First-principles data

Crystal & Space group & System & Method & Remark & Result & observed \\
\hline
wurtzite AlN & P63mc & +1.6% uniaxial strain along [0001] & PBEsol+D3 & - & frequency of the lowest Γ-point optical mode (negative values denote imaginary frequencies) 232.8 1/cm & - \\
ZrO2 & P4_2/nmc & - & GGA-PBE & - & frequency of the lowest Γ-point optical mode (negative values denote imaginary frequencies) 73.17 1/cm; average high-frequency dielectric constant 5.486 & electronic permittivity 4.9 (tetragonal, average over directions) \\
InSe & - & sheet & HSE06@PBE & - & calculated band gap Eg 2.11 eV & - \\
Pt2RuIrSi4 & Pm & at 12 GPa & MACE-MPA-0 (machine-learned potential) & - & atomic volume 14.0 Å3/atom & - \\
In5AlSb6 & Immm & - & GGA-PBEsol & - & DOS within ~0.4 eV of EF 0.479 states/eV per atom & - \\
GeSi2 & Imma & at 6 GPa & r²SCAN & - & frequency of the lowest Γ-point optical mode (negative values denote imaginary frequencies) 99.65 1/cm & - \\
Hf3Zr2N5 & C2/m & - & optB88-vdW & - & DOS at EF 0.309 states/eV per atom & - \\
Pt & Im-3m & - & r²SCAN & - & mass density 20.87 g/cm³; mean nearest-neighbour distance 2.722 Å; a-axis lattice constant 3.143 Å; shortest distance between platinum and a neighbouring atom 2.722 Å & Pt (cubic, Fm-3m): density 21450 kg/m³ (293 K) \\
Sb2AsPS8 & - & 2D form & GGA-PBEsol & - & harmonic mean of the directional hole effective masses 0.232 m0 & - \\
Ru2PtNi & P4/mmm & - & RPBE & without LO-TO splitting & maximum zone-center phonon frequency (no LO-TO splitting) 208 1/cm & - \\
Hf2Ti2S4TeSe3 & - & 2D form, +1.5% uniaxial strain along a shortest lattice vector, other dimensions held & DFT-LDA & doubtful & conduction band minimum below the vacuum level 5.58 eV & - \\
cubic Cs3Sb & - & -2.4% uniaxial strain along [110] & PET-OMAD-S (machine-learned potential) & - & atomic volume 45.8 Å3/atom & - \\
YTaO4 & P-4m2 & - & DFT-LDA & - & calculated band gap Eg 2.20 eV & YTaO4 (P2/c): optical gap 5.1 eV (at an unstated temperature, from absorption and luminescence, on a powder) \\
GeSi3 & P-6m2 & +1.5% biaxial strain in the (11-20) plane & HSE & - & calculated minimum direct band gap 1.324 eV & - \\
SrPtSb & P-6m2 & -0.75% biaxial strain in the (0001) plane & GGA-PBE & - & atomic volume 27.5 Å3/atom & - \\
Ca2NH & P-3m1 & -3% uniaxial strain along [0001] & GGA-PBE & - & average high-frequency dielectric constant 5.615 & - \\